DFT results

DFT (LDA) predicts that Cs2PbCl4Br2 [I4/mmm] has a conduction-band effective mass of 0.24 m_0.
DFT-HSE06 predicts that MgSc2Ta [Cmmm] has a volume per atom of 22 Å³/atom.
PBEsol+D3(BJ) predicts that Mg2Cd2S3Te [Cmmm] has a volume per atom of 20 Å³/atom.
DFT-r2SCAN predicts that Ti4CN3 [P2/m] has an electrical resistivity at 300 K of 32 μΩ-cm.
LDA+U predicts that manganese selenide [I-4m2] has a total magnetic moment per atom of 0.0 μB per atom.
HSE06+D3(BJ) gives In3GaSe3S [Cm] (+1.5% uniaxial strain along [001]) (remark: without LO-TO splitting) a maximum zone-center phonon frequency (no LO-TO splitting) of 297 cm^-1.
DFT-r2SCAN predicts that Al6P2AsSb3 [P3m1] has a lowest zone-centre optic mode frequency (negative when imaginary) of 38.15 cm^-1.
DFT-r2SCAN gives CuPt-ordered GaAlAs2 [R3m] (+1.5% biaxial strain in the (0001) plane) a theoretical direct gap Eg,dir of 1.002 eV.
PBEsol on HSE06 bands + spin-orbit coupling gives MgZnSSe [Pmm2] (+2% biaxial strain in the (001) plane) (remark: doubtful) a directionally averaged electron mobility at 300 K of 322.9 cm² V⁻¹ s⁻¹, a mean μe in the strained plane at 300 K of 321.7 cm² V⁻¹ s⁻¹, a 300 K electron mobility, perpendicular to the plane of strain of 325.3 cm² V⁻¹ s⁻¹, a μh (300 K, directional average) of 25.32 cm² V⁻¹ s⁻¹, a mean μp within the strained plane at T = 300 K of 25.54 cm² V⁻¹ s⁻¹ and a component of the hole mobility tensor normal to the strained plane at 300 K of 24.89 cm² V⁻¹ s⁻¹.
PET-MAD-S 1.6 (machine-learned potential) predicts that Ni3Sn [I4/mmm] (-3% biaxial strain in the (110) plane) has a strain energy Es of 19.36 meV per atom and an average in-plane stress (tensile positive) of -8.098 GPa.
DFT-HSE06 predicts that HfNi2P2 [P-3m1] (remark: doubtful: it includes the strain energy of another functional's geometry) has a formation energy per atom of -0.9 eV atom⁻¹.
DFT-r2SCAN gives RbLiPtF6 [P312] a static k value of 5.
DFT-PBEsol predicts that Cu2Ga2STe3 [C2] (remark: without LO-TO splitting) has a maximum zone-center phonon frequency (no LO-TO splitting) of 304 cm^-1.
DFT-PBEsol predicts that Ta2NbN3 [Amm2] has a volume per atom of 11 Å³/atom.
rVV10 gives Zn6Te5S [Cm] (-1% biaxial strain in the (001) plane) a strain energy Es of 1.637 meV per atom and an average in-plane stress (tensile positive) of -0.959 GPa.
DFT-PBEsol gives Al5NP3As [R3m] an elastic modulus C44 of 37.46 GPa, a VRH Poisson's ratio of 0.321, a calculated Vickers hardness (empirical relation) of 5.584 GPa, a longitudinal acoustic velocity (polycrystalline average) of 7.076 km/s, a shear sound speed (polycrystalline) of 3.632 km/s and an elastic Debye temperature θD of 455.8 K.
DFT-PBEsol predicts that CrCu5 [Cmmm] (remark: not the ground state) has a formation energy per atom of 0.2 eV atom⁻¹.
MACE-MPA-0 (machine-learned potential) predicts that Sn3PtS7Te [R3m] has a formation energy per atom of -0.3 eV atom⁻¹.
DFT-r2SCAN gives GaAl3BAs5 [R3m] a theoretical direct gap Eg,dir of 0.462 eV.
MS-B86bl predicts that In3GaSbAs3 [P3m1] has a formation energy per atom of -0.2 eV atom⁻¹.
DFT-PBEsol gives In2ScGaN4 [R3m] (remark: without LO-TO splitting) a maximum zone-center phonon frequency (no LO-TO splitting) of 604 cm^-1.
DFT-HSE06 gives LaPdP [F-43m] a theoretical direct gap Eg,dir of 1.618 eV and a reciprocal of the direction-averaged inverse hole effective mass of 0.206 m_0.
DFT-r2SCAN gives NbTa2Mo3 [Cmm2] a theoretical energy band gap of 0.0 eV.
MACE-MPA-0+D3(BJ) (machine-learned potential) predicts that AuH4WNS4 [I-4] (on the lattice of AgH4WNS4) (remark: without LO-TO splitting) has a maximum zone-center phonon frequency (no LO-TO splitting) of 3199 cm^-1.
r2SCAN0 gives chalcopyrite silver indium selenide a volume per atom of 28 Å³/atom. Experimentally, it has a volume of 27.27 Å³/atom (diffraction).
DFT-HSE06 gives Ba2CaSr3F6 [C2/m] a theoretical energy band gap of 0.0 eV.
LDA (VWN) gives Rb2YSbTe4 [P2/m] a theoretical direct gap Eg,dir of 1.229 eV.
DFT-r2SCAN predicts that RbLiBr2 [Immm] (+1.5% uniaxial strain along [100], other dimensions held) has a strain energy Es of 0.653 meV per atom and an axial stress under uniaxial loading (tensile positive) of 0.437 GPa.
DD-RSH-CAM predicts that YInSc2Al2N6 [Cm] (+3% shear strain between [001] and [010]) has a theoretical direct gap Eg,dir of 2.905 eV.
TM gives VTi2SiC4 [P3m1] (on the lattice of WTi2SiC4) (remark: doubtful: the cell isn't fully relaxed) a DOS within ~0.2 eV of EF of 0.413 states/eV per atom.
DFT-HSE06 gives Ca4Bi2O [I4/mmm] a theoretical direct gap Eg,dir of 1.756 eV.
DFT-r2SCAN gives Sc2HfAg [P4/mmm] a formation energy per atom of -0.1 eV atom⁻¹.